* Cu8 In7 S8 Sc1 Se8(021) slab [C2, #5]: r²SCAN surface energy per unit area 0.45 J/m2
* Y3Fe4GaO12 [I-42d], (101) surface: r²SCAN+U (remark: may be polar) surface energy per unit area 1.54 J/m2
* Cd4Te3Se [Pmm2], (010) surface: r²SCAN non-dissociative CH4 adsorption energy with the r2SCAN functional -0.12 eV
* Al4 Ca1 S7(010) slab [Pmn2_1, #31]: r²SCAN surface energy per unit area 0.54 J/m2
* O1 Ru1 Zr3(010) slab [Cmcm, #63]: r²SCAN E_vac − E_F 3.68 eV
* PtSnTe [Pca21]: r²SCAN ΔE_f -0.56 eV per atom
* CsCl-type ZrZn: r²SCAN ΔE_f -0.33 eV per atom
* In2O(PO4) [P-1]: r²SCAN+rVV10 density 5.72 g/cm3, formation energy ΔE_cp relative to the most competing phases -21 meV per atom, atomization energy per atom 5.01 eV per atom
* Au1 Cu1 S1 [Cmme, #67]: r²SCAN density 7.35 g/cm3, formation energy ΔE_cp relative to the most competing phases 73 meV per atom, atomization energy per atom 3.55 eV per atom
* Ag2 Hg1 S3 Se1 Si1 [Pc, #7]: HSE calculated band gap E_g 1.95 eV
* Ga11 Hf4 Zn1 [P4mm, #99]: r²SCAN net magnetization 0.00 μB/atom
* Ag1 Pd8 [I4/mmm, #139]: r²SCAN (remark: the magnetic order is undecided) site magnetic moment (max.) 0.25 μB, saturation magnetisation μ_0M_s 0.16 T, absolute DOS spin polarization at E_F 25 %, energy gain of the FM state over the most stable alternative spin configuration 1 meV per magnetic atom
* KAsO2NH [R-3]: r²SCAN elongation of the crystal's equilibrium form 1, flatness of the minimum-surface-energy crystal shape 1.03, Wulff area ratio A_{hkl}/A_total for the dominant form 50 %, average surface energy γ_avg of the Wulff particle 0.32 J/m2, E_form (5 nm NP) -1.034 eV per atom, Wulff shape sphericity Ψ 0.911
* Ge1 Mg7 O12 Zn4(10-12) slab [P3m1, #156]: r²SCAN (remark: may be polar) surface energy per unit area 0.99 J/m2
* As1 Mg2 N3 [Cmc2_1, #36], neutral magnesium vacancy (V_Mg), Mg-rich: r²SCAN formation energy E_f 6.28 eV
* As25 Ga27 N2(-111) slab [P1, #1]: r²SCAN surface energy per unit area 0.68 J/m2
* Al14 Ca13 [C2/m, #12]: r²SCAN net magnetization 0.00 μB/atom
* Cd1 Cu2 S2 Si1 Te2 [Fmm2, #42]: r²SCAN ΔE_f -0.38 eV per atom
* Ca2 Cl2 Se1 [P-3m1, #164]: r²SCAN+rVV10 net magnetization 0.00 μB/atom
* Ba4 N4 Ti1 [P-1, #2]: r²SCAN ΔE_f -1.02 eV per atom
* Hf2 N4 Th1(100) slab [Pnma, #62]: r²SCAN surface energy per unit area 1.65 J/m2
* Pd3P [Pnma], (021) surface: r²SCAN E_vac − E_F 4.90 eV
* NaNi2In9 [P6/mmm]: r²SCAN+rVV10 density 7.06 g/cm3, formation energy ΔE_cp relative to the most competing phases 26 meV per atom, atomization energy per atom 3.04 eV per atom, total DOS at the Fermi energy 0.31 per eV per atom
* clinopyroxene magnesium metagermanate [C2/c, #15]: DD-RSH-CAM with spin-orbit coupling calculated band gap E_g 6.63 eV; vs measured: MgGeO3 (Pbca): optical gap 5.68 eV (polycrystal, 295 K, diffuse reflectance)
* Mn1 Te2 Zn1 [R3m, #160], neutral tellurium vacancy (V_Te), Te-rich: r²SCAN+rVV10 formation energy E_f 3.46 eV
* As2 Ba1 Pd5(101) slab [Immm, #71]: RPBE surface energy per unit area 0.58 J/m2
* inverse spinel nickel gallate [Imma, #74]: r²SCAN+U+rVV10 mean atomic volume 10.0 A^3/atom
* Ge1 Ni1 Sb1 [P2_1/c, #14]: r²SCAN+rVV10 mean atomic volume 17.8 A^3/atom
* Ba1 La2 O5 Zn1(112) slab [I4/mcm, #140]: band alignment (HSE06, as a correction to r²SCAN) (remark: about 1.0 eV less on a face of like energy) valence-band discontinuity ΔE_v seen by holes from GaN (HSE06 hybrid functional) -0.89 eV, lower of the electron and hole barriers from GaN (HSE06, most stable facet) -0.89 eV
* CuIn3As2Se2 [P-4m2]: r²SCAN net magnetization 0.00 μB/atom
* Ga4SnSb2Se [I-42m], Ge on Sb's site: the study of a defect (r²SCAN+rVV10, against HSE06's band edges) mid-gap defect formation energy in the most favourable chemical-potential limit 0.01 eV
* Bi1 Te3 Tm1 [P2_1/m, #11], neutral tellurium vacancy (V_Te), Te-rich: r²SCAN+D4 formation energy E_f 2.21 eV